DFT results

* La2NCl3 (space group Ibam): DFT (r2SCAN) atomic volume 25 Å³/atom
* intermetallic Ni8Sn (space group I4/mmm): DFT (r2SCAN) ρ 9.47 g/cc, decomposition energy ΔEd (compound minus competing phases) 54 meV/atom, cohesive energy 4.50 eV atom⁻¹, DOS at EF 1.03 per eV per atom
* magnesium chromium nitride (MgCrN2) (space group P6_3/mmc): DFT (r2SCAN) bulk modulus 212 GPa
* lanthanum iron oxide (LaFeO3) (space group P31c): r2SCAN+U formation enthalpy -2.7 eV atom⁻¹ [expt.: LaFeO3 (Pnma): formation enthalpy -1374 kJ/mol (298 K)]
* rubidium silver titanium telluride (RbAgTiTe3) (space group P2_1/m): r2SCAN+rVV10 formation enthalpy -0.8 eV atom⁻¹
* PdBi2 (space group I4/mmm): DFT (r2SCAN) bulk modulus 52 GPa
* Li2BeP4O12 (space group P-4): hybrid DFT (HSE06) computed band gap Eg 7.8 eV
* calcium magnesium cobalt hydride (CaMgCo2H6) (space group P4/mmm): DFT (r2SCAN) atomic volume 8 Å³/atom
* CsAuClF2 (space group C2/m): r2SCAN+rVV10 atomic volume 25 Å³/atom
* Li2TcCl6 (space group C2): DFT (r2SCAN) ρ 2.66 g/cc, cohesive energy 3.39 eV atom⁻¹
* KLaMgSb2 (space group P3m1): DFT (r2SCAN) ρ 4.09 g/cc, cohesive energy 3.17 eV atom⁻¹
* K2FeIO6 (space group R-3m): hybrid DFT (HSE06) formation enthalpy -1.1 eV atom⁻¹
* cesium rubidium thorium bromide (CsRbThBr6) (space group I-4): r2SCAN+rVV10 net spin moment 0.0 μB/atom
* intermetallic Ni3Al (space group I4/mmm): DFT (r2SCAN) formation enthalpy -0.4 eV atom⁻¹ [expt.: Ni3Al (Pm-3m): formation enthalpy -162 kJ/mol (solution calorimetry)]
* manganese iodide (MnI2) (space group Pnnm): r2SCAN+U+rVV10 decomposition energy ΔEd (compound minus competing phases) 57 meV/atom
* CsAlGe3O8 (space group P-1): r2SCAN+rVV10 modulus of rigidity (G) 46 GPa, Young's modulus 118 GPa